Computed values

| Formula | Space group | Case | Method | Remark | Result | measured |
|---|---|---|---|---|---|---|
| Sb2Te3 | R-3m, No. 166 | +4.5% uniaxial strain along [11-20] | PBE+D3(BJ) | - | V/N 32 Å³ per atom | unstrained Sb2Te3 (R-3m): volume 31.24 Å³/atom (diffraction) |
| AgF | Pm-3m | - | GGA-PBEsol | without LO-TO splitting | highest optical phonon frequency at Γ 155 cm-1 | AgF (NaCl structure, Fm-3m): zone-centre TO phonon 5.1 THz |
| Ge3Si3N8 | P-6, No. 174 | -2% uniaxial strain along [0001] | GGA-PBE | - | V/N 12 Å³ per atom | - |
| sulvanite Cu3NbS4 | P-43m | - | LDA | - | V/N 19 Å³ per atom | volume 20.80 Å³/atom (294 K, diffraction) |
| Y6CoNi | Pmc2_1, No. 26 | - | GGA-PBE | - | net magnetization 0.0 Bohr magnetons per atom | - |
| willemite-II Si3N4 | I-43d | - | HSE06 | - | theoretical E_gap 5.4 eV | Si3N4 (amorphous): band gap 5.0 eV (stoichiometric) |
| SnGeSi12 | R3m, No. 160 | - | PET-MAD-S 1.6 (machine-learned potential) | - | K0 81 GPa | - |
| Heusler Ni2MnSn | - | - | WC | - | electronic density of states near the Fermi level (within about 0.2 eV) 0.628 states/eV per atom; mean carrier speed at the Fermi energy 4.587 10⁵ m/s; near-EF spin polarization -26.45 %; largest single-site spin moment (m_max) 3.503 μ_B | - |
| Ti2Ta3Nb3C4 | P3m1, No. 156 | -1.5% uniaxial strain along [0001] | PW91+SOC | - | theoretical E_gap 0.0 eV | - |
| SiSSe | P3m1 | - | PBE+D3(BJ) | - | formation energy -0.5 eV per atom | - |
| CsCdSb | P4/nmm | - | PET-OMAD-S (machine-learned potential) | - | formation energy -0.4 eV per atom | - |
| HfZr6TiN8 | P2/m | +1.5% uniaxial strain along [010] | r²SCAN | - | lattice parameter a 5.543 Å; b-axis lattice constant 3.256 Å; lattice constant c 10.60 Å; theoretical density 7.798 g cm⁻³; average nearest-neighbor distance 2.253 Å; smallest first-neighbour distance of nitrogen 2.220 Å | - |